Computed values

1. GaPtLi2 [F-43m, cubic]: optB88-vdW volume 14.1 Å³/atom; vs experiment: volume 13.97 Å³/atom (diffraction)
2. YKSe2 [R-3m, rhombohedral]: PBEsol volume 28.1 Å³/atom